DFT results

Within PBE, tetragonal Fe2B (I4/mcm) is found to have a magnetic moment per atom of 1.03 Bohr magnetons per atom. Experiment gives it a net moment of 1.27 μB/atom (at a low temperature, by magnetometry, on a single crystal).

Within PBE, tetragonal LaMnGe2 (I41/amd) is found to have a magnetic moment per atom of 0.00 Bohr magnetons per atom.

Within PBEsol, rhombohedral TiTaCo8Cu2 (R3m) (-1% uniaxial deformation along [0001]) (remark: doubtful) is found to have a magnetic moment per atom of 0.50 Bohr magnetons per atom.

rhombohedral FeAg (R-3m) (biaxial ε_∥ = +0.8%, (10-10) plane) was studied in WC, where its magnetic moment per atom equals 1.42 Bohr magnetons per atom.

Within LDA (VWN), tetragonal Mn2PtPd5 (P4/mmm) is found to have a magnetic moment per atom of 1.04 Bohr magnetons per atom.

Within PBE, infinite-layer SrFeO2 (P4/mmm) (spins ferromagnetic) is found to have a magnetic moment per atom of 0.80 Bohr magnetons per atom.

Within PBEsol, hexagonal GdYTe2 (P-6m2) (biaxial ε_∥ = +2.4%, (11-20) plane) is found to have a magnetic moment per atom of 2.11 Bohr magnetons per atom.

Within PBE, trigonal In2CeAs2 (P-3m1) is found to have a magnetic moment per atom of 0.24 Bohr magnetons per atom.

GeFe2O4 (Fd-3m) (at 3 GPa) was studied in PBEsol, where its magnetic moment per atom equals 1.14 Bohr magnetons per atom.

tetragonal PdPtNi2 (P4mm) (using the CoPtNi2 cell parameters) was studied in vdW-DF, where its magnetic moment per atom equals 0.42 Bohr magnetons per atom.

Within PBE, orthorhombic VMgAs (Fmm2) is found to have a magnetic moment per atom of 0.29 Bohr magnetons per atom.

tetragonal Be12Mn (I4/mmm) was studied in PBE, where its magnetic moment per atom equals 0.11 Bohr magnetons per atom.

L12 Ni3Fe (Pm-3m) (at 5 GPa) was studied in r2SCAN, where its magnetic moment per atom equals 1.31 Bohr magnetons per atom. As measured, Ni3Fe (Cu3Au type, Pm-3m) at ambient pressure has a saturation moment per atom of 1.2 μB (ordered, approximate).

Within PBE, orthorhombic FeNiB2 (Amm2) (-1.2% uniaxial deformation along [010]) is found to have a magnetic moment per atom of 0.25 Bohr magnetons per atom.

orthorhombic Fe2Co2Al2O9 (Pbam) was studied in r2SCAN, where its magnetic moment per atom equals 0.00 Bohr magnetons per atom.

tetragonal Mn6AgZnN2 (P4/mmm) was studied in LAK, where its magnetic moment per atom equals 1.94 Bohr magnetons per atom.

Within r2SCAN, Na3CoNiO4 (Cmcm) is found to have a magnetic moment per atom of 0.22 Bohr magnetons per atom.

Within PBE, tetragonal HfNi4As2 (P42/mnm) is found to have a magnetic moment per atom of 0.00 Bohr magnetons per atom.

orthorhombic Sr4Fe6O13 (Fmm2) was studied in PBE+U, where its magnetic moment per atom equals 0.00 Bohr magnetons per atom.

Within LDA (VWN), monoclinic CoRu2Ni (Cm) is found to have a magnetic moment per atom of 0.20 Bohr magnetons per atom.

Within PBE, tetragonal Ni9B2Si4 (I-42m) is found to have a magnetic moment per atom of 0.00 Bohr magnetons per atom.

Within HSE06, rutile FeF2 (P42/mnm) (+1% biaxial strain in the (001) plane) is found to have a magnetic moment per atom of 0.00 Bohr magnetons per atom. When FeF2 (amorphous) is measured, the saturation moment per atom is 1.3 μB (film, approximate; saturated at high field, below 21 K, magnetization).

Mn6FeNi7 (P4/mmm) (-4.5% biaxial strain in the (001) plane) was studied in PBE, where its magnetic moment per atom equals 2.13 Bohr magnetons per atom.

cubic Ti2CrPt (Fm-3m) (using the Ti2MoPt cell parameters) was studied in PBEsol, where its magnetic moment per atom equals 0.00 Bohr magnetons per atom.